{"formula": "Sn2AlPt2NiZr3Li", "sg": "Imm2", "xc": "PBEsol", "volume [Å3/atom]": 18}
{"formula": "BeMgSi2P4", "sg": "P2_1", "xc": "HSE06", "volume [Å3/atom]": 19}
{"formula": "ordered Mg0.5Hg0.5As2", "sg": "F222", "xc": "r2SCAN", "volume [Å3/atom]": 25}
{"formula": "zinc-blende AlAs", "sg": "F-43m", "xc": "HSE06", "volume [Å3/atom]": 23, "experimental value": "volume 22.67 Å³/atom (diffraction)"}
{"formula": "K2Cu3SnO6", "sg": "P-3m1", "xc": "r2SCAN+U+rVV10", "volume [Å3/atom]": 15}
{"formula": "Ta3Zr2MgC6", "sg": "C2/m", "xc": "r2SCAN", "volume [Å3/atom]": 12}
{"formula": "Zr11Hg4N10", "sg": "P-3m1", "xc": "r2SCAN", "volume [Å3/atom]": 14}
{"formula": "TaMnSi4", "sg": "P4/mmm", "xc": "r2SCAN", "volume [Å3/atom]": 13}
{"formula": "MgSnS2", "sg": "R-3m", "xc": "HSE06+D3", "volume [Å3/atom]": 20}
{"formula": "RbB3O5", "sg": "P2_12_12_1", "xc": "r2SCAN", "volume [Å3/atom]": 12, "experimental value": "volume 12.39 Å³/atom (diffraction)"}
{"formula": "SnCdSr", "sg": "P-62m", "xc": "r2SCAN", "volume [Å3/atom]": 29}
{"formula": "CaLiAs", "sg": "P4/nmm", "xc": "r2SCAN+rVV10", "volume [Å3/atom]": 20}
{"formula": "ordered Rb0.5KNa0.5Mg3SnO6", "sg": "C2/m", "xc": "r2SCAN+rVV10", "volume [Å3/atom]": 12}
{"formula": "Al4La4BaLi10SiO20", "sg": "Cm", "xc": "PBE0", "volume [Å3/atom]": 11}
{"formula": "KB3CN2", "sg": "Cmcm", "xc": "r2SCAN", "volume [Å3/atom]": 13}
{"formula": "GaAg14Li3Br18", "sg": "P31m", "xc": "r2SCAN+D4", "volume [Å3/atom]": 28}